{"formula": "Ni2PtPd", "sg": "P4/mmm", "xc": "DFT-HSE06", "remark": "without LO-TO splitting", "top zone-centre optical mode [1/cm]": 236}
{"formula": "ordered In2STe1.5Se0.5", "sg": "P1", "case": "+2% biaxial strain parallel to (010), zero out-of-plane strain", "xc": "DFT-PBEsol", "remark": "without LO-TO splitting", "top zone-centre optical mode [1/cm]": 322}
{"formula": "K2NaH2F", "sg": "Cm", "case": "under biaxial strain of +2.4% in the (001) plane", "xc": "DFT-r2SCAN", "remark": "without LO-TO splitting", "top zone-centre optical mode [1/cm]": 909}
{"formula": "MgYPt2Al2", "sg": "P-3m1", "xc": "MACE-MPA-0 (machine-learned potential)", "remark": "without LO-TO splitting", "top zone-centre optical mode [1/cm]": 321}
{"formula": "CrGe", "sg": "P213", "case": "under biaxial strain of +1% in the (001) plane", "xc": "MACE-MPA-0 (machine-learned potential)", "remark": "without LO-TO splitting", "top zone-centre optical mode [1/cm]": 248}
{"formula": "Mn3Mg2STe4", "sg": "R3m", "xc": "DFT-PBEsol", "remark": "not the ground state; without LO-TO splitting", "top zone-centre optical mode [1/cm]": 349}
{"formula": "TlPbGaF6", "sg": "P3", "xc": "DFT-PBEsol", "remark": "without LO-TO splitting", "top zone-centre optical mode [1/cm]": 499}
{"formula": "Cs3AuF6", "sg": "P-1", "case": "pressure: 4 GPa", "xc": "DFT-r2SCAN", "remark": "without LO-TO splitting", "top zone-centre optical mode [1/cm]": 615}
{"formula": "Ti6HfNb2In3", "sg": "Cmmm", "xc": "PET-OMat-S (machine-learned potential)", "remark": "without LO-TO splitting", "top zone-centre optical mode [1/cm]": 238}
{"formula": "ScGaAl2N4", "sg": "Cmmm", "case": "-1.5% uniaxial strain along [100]", "xc": "PET-OMAD-S (machine-learned potential)", "remark": "without LO-TO splitting", "top zone-centre optical mode [1/cm]": 747}
{"formula": "PbGe5", "sg": "Imm2", "xc": "DFT-HSE06", "remark": "without LO-TO splitting", "top zone-centre optical mode [1/cm]": 285}
{"formula": "TiTaAl2", "sg": "P2/m", "xc": "DFT-HSE06", "remark": "without LO-TO splitting", "top zone-centre optical mode [1/cm]": 338}
{"formula": "MoRh", "sg": "P-6m2", "xc": "DFT-PBEsol", "remark": "without LO-TO splitting", "top zone-centre optical mode [1/cm]": 211}
{"formula": "ScHf3C2S2", "sg": "P3m1", "xc": "SevenNet-0 (machine-learned potential)", "remark": "without LO-TO splitting", "top zone-centre optical mode [1/cm]": 468}
{"formula": "ordered Cd0.2Zn0.8Te", "sg": "R3m", "xc": "SevenNet-l3i5 (machine-learned potential)", "remark": "without LO-TO splitting", "top zone-centre optical mode [1/cm]": 173}
{"formula": "RbKAgTiOF5", "sg": "Imm2", "xc": "DFT-r2SCAN", "remark": "without LO-TO splitting", "top zone-centre optical mode [1/cm]": 868}
{"formula": "Rb2NaCaF6", "sg": "Fm-3m", "case": "pressure: 12 GPa", "xc": "DFT-HSE06", "remark": "without LO-TO splitting", "top zone-centre optical mode [1/cm]": 545}
{"formula": "ordered PtSe1.5Te0.5", "sg": "P3m1", "xc": "r2SCAN+D3(BJ)", "remark": "without LO-TO splitting", "top zone-centre optical mode [1/cm]": 222}
{"formula": "In3Ga2P3Bi2", "sg": "R3m", "case": "in the In3Ga2P3Sb2 lattice", "xc": "DFT-PBEsol", "remark": "without LO-TO splitting", "top zone-centre optical mode [1/cm]": 346}
{"formula": "ordered Cd0.75Zn0.25Te0.75S0.25", "sg": "Pmm2", "xc": "PET-OMat-S (machine-learned potential)", "remark": "without LO-TO splitting", "top zone-centre optical mode [1/cm]": 241}
{"formula": "Sr3PbSe4", "sg": "P4/mmm", "case": "under biaxial strain of +0.5% in the (001) plane", "xc": "DFT-r2SCAN", "remark": "without LO-TO splitting", "top zone-centre optical mode [1/cm]": 160}
{"formula": "ZrNbSn", "sg": "I4/mmm", "case": "under biaxial strain of +3% in the (110) plane", "xc": "MACE-MPA-0 (machine-learned potential)", "remark": "without LO-TO splitting", "top zone-centre optical mode [1/cm]": 206}
{"formula": "Au2HgSiS2Se2", "sg": "Fmm2", "case": "in the Ag2HgSiS2Se2 lattice", "xc": "PET-MAD-S 1.6+D3(BJ) (machine-learned potential)", "remark": "without LO-TO splitting", "top zone-centre optical mode [1/cm]": 438}
{"formula": "Sc2Se3", "sg": "R-3c", "xc": "DFT-HSE06", "remark": "without LO-TO splitting", "top zone-centre optical mode [1/cm]": 298}
{"formula": "LaYS2", "sg": "R-3m", "xc": "DFT-r2SCAN", "remark": "without LO-TO splitting", "top zone-centre optical mode [1/cm]": 277}
{"formula": "Rh2ZnAl", "sg": "Fm-3m", "case": "+1% uniaxial deformation along [001]", "xc": "HISS", "remark": "without LO-TO splitting", "top zone-centre optical mode [1/cm]": 305}
{"formula": "VNO2F6", "sg": "Cmmm", "xc": "PET-OMat-S+D3(BJ) (machine-learned potential)", "remark": "without LO-TO splitting", "top zone-centre optical mode [1/cm]": 2454}
{"formula": "TiSi3C4", "sg": "Amm2", "xc": "DFT-PBEsol", "remark": "without LO-TO splitting", "top zone-centre optical mode [1/cm]": 806}
{"formula": "ordered Sc0.75In0.25N", "sg": "Pm-3m", "case": "pressure: 1.5 GPa", "xc": "DFT-PBEsol", "remark": "without LO-TO splitting", "top zone-centre optical mode [1/cm]": 536}
{"formula": "Ga4AlAs2Bi3", "sg": "Imm2", "xc": "DFT-r2SCAN", "remark": "without LO-TO splitting", "top zone-centre optical mode [1/cm]": 325}
{"formula": "AgSF6", "sg": "Fm-3m", "xc": "DFT-HSE06", "remark": "without LO-TO splitting", "top zone-centre optical mode [1/cm]": 599}
{"formula": "1T-HfS2", "sg": "P-3m1", "case": "-1.5% uniaxial strain along [11-20]", "xc": "rev-vdW-DF2", "remark": "without LO-TO splitting", "top zone-centre optical mode [1/cm]": 332, "experiment": "unstrained HfS2 (1T, P-3m1): highest zone-centre phonon = 340.2 cm⁻¹ (300 K, Raman scattering)"}